Within HSE06, Ca on the Ti site in AlB2-type titanium diboride (#191) (substitution level 1/8) is found to have a substitutional energy of 4.70 eV.
Cs<sub>3</sub>CdH<sub>5</sub> (#140) was studied in HSE06, where its theoretical largest eigenvalue gap in the neighborhood of the Fermi level equals 3.646 eV and its theoretical HOMO-LUMO energy gap ΔE<sub>HL</sub> equals 3.646 eV.
a Pd<sub>4</sub>Au<sub>3</sub>Sn<sub>2</sub>(010) slab (#12) (6.2 Å slab) was studied in WC, where its workfunction equals 4.72 eV.
Within r²SCAN, ScZrFeSiGe (#8) is found to have a calculated density of 5.942 g/cm³, a mean NN distance of 2.472 Å, a cell length a of 9.928 Å, a unit-cell parameter b of 3.940 Å, a length of lattice vector c of 9.555 Å and an interaxial angle β in the conventional cell of 118.9 deg.
Within TASK, a neutral Ir-on-Y antisite in Y<sub>2</sub>IrNi (#123) (supercell size: 32 atoms) is found to have a density of electronic states g(E) within roughly 0.4 eV on either side of the Fermi level of 0.586 states/eV per atom.
PtNi<sub>3</sub>Si<sub>2</sub> (#99) was studied in LDA, where its density of electronic states g(E) within roughly 0.4 eV on either side of the Fermi level equals 0.248 states/eV per atom.
Si on the N site in H<sub>6</sub>NC<sub>2</sub>OCl (#11) (substitution level 1/4) was studied in r2SCAN+D3(BJ), where its mean distance between the dopant and its 2 nearest neighbours equals 1.468 Å and its ΔV/V (per-atom volumes) equals 12.85 %.
Sb on the W site in D019 WIr<sub>3</sub> (#194) (x_Sb = 25%) was studied in HSE12, where its density of electronic states g(E) within roughly 0.4 eV on either side of the Fermi level equals 0.385 states/eV per atom.
The (100) surface of IrB (Cmcm) (8.1 Å film) was studied in r²SCAN, where its density of electronic states g(E) within roughly 0.2 eV on either side of the Fermi level equals 0.285 states/eV per atom.
Within TASK, the (100) surface of Al3AsSb2 (I-4m2) (10.6 Å film) is found to have an ionization energy of 5.15 eV.
Within r²SCAN, Mn<sub>3</sub>Pt (#221) is found to have a theoretical VBM–CBM gap of 0.00 eV. Measurements on Mn3Pt (cubic L1_2, Pm-3m) find a band gap of 0 eV (metallic, no gap).
a Ti<sub>2</sub>NbSn(001) slab (#63) (9.4 Å slab) was studied in r²SCAN, where its workfunction equals 4.33 eV.
Within r²SCAN, Zn<sub>2</sub>Sn<sub>2</sub>SiGeO<sub>10</sub> (#5) is found to have a calculated density of 5.127 g/cm³, a mean NN distance of 1.779 Å, a cell length a of 7.580 Å, a unit-cell parameter b of 8.276 Å, a length of lattice vector c of 7.439 Å and an interaxial angle β in the conventional cell of 119.2 deg.
Within AM05, trinickel boride (#1) is found to have a density of electronic states g(E) within roughly 0.4 eV on either side of the Fermi level of 0.852 states/eV per atom.
A neutral vacancy on the As sublattice (site 2 of 2) in GaAl<sub>4</sub>P<sub>2</sub>As<sub>3</sub> (#119) (pure-element reservoirs, 50-atom supercell) was studied in PBEsol, where its energy of formation equals 3.70 eV.
Ag<sub>3</sub>TeS<sub>3</sub> (#11) was studied in MS-B86bl, where its volume equals 23.9 A^3/atom.
Within r²SCAN, a neutral vacancy on the Si sublattice in MnCo<sub>2</sub>Si (#123) (supercell size: 32 atoms) (remark: doubtful: the average over energy may be far from the value at the Fermi level itself, and can even change the other way) is found to have a degree of spin polarisation around E<sub>F</sub> of 44.48 %.
ordered Ba<sub>0.75</sub>Sr<sub>0.25</sub>O<sub>2</sub> (#71) was studied in PBEsol, where its mean high-frequency relative permittivity equals 3.610 and its orientationally averaged refractive index in the long-wavelength limit equals 1.900.
Cd on the Al site (next to 6 Al and 6 W) in Ti<sub>2</sub>W<sub>2</sub>AlC<sub>3</sub> (#187) (x_Cd = 25%) was studied in r²SCAN, where its density of electronic states g(E) within roughly 0.4 eV on either side of the Fermi level equals 0.449 states/eV per atom.
Within r2SCAN+D3(BJ), a CaY<sub>2</sub>O<sub>2</sub>(100) slab (#139) (7.8 Å slab) (remark: doubtful) is found to have a density of electronic states g(E) within roughly 0.2 eV on either side of the Fermi level of 0.627 states/eV per atom.
Within optB88-vdW, the (11-20) surface of ZnSe (R3m) (6.0 Å film) is found to have an ionization energy of 5.91 eV. Experimentally, ZnSe (F-43m) has an ionisation energy of 6.82 eV (vacuum-cleaved surface).
Within LDA, an Y<sub>2</sub>ZnSn(001) slab (#11) (7.9 Å slab) (remark: doubtful: it includes the strain energy of another functional's geometry) is found to have a surface energy γ of 1.36 J m⁻².
The (110) surface of Mn2ZnGa (Fm-3m) (4.1 Å film) was studied in r²SCAN, where its net magnetic moment μ equals 2.02 μB/atom.
Within B1WC, Sn substituting for Sb in Al6As5Sb (R3) (1 in 4) (remark: doubtful: the k-mesh, or the interpolation on it, may be too coarse) is found to have a theoretical largest eigenvalue gap in the neighborhood of the Fermi level of 1.396 eV.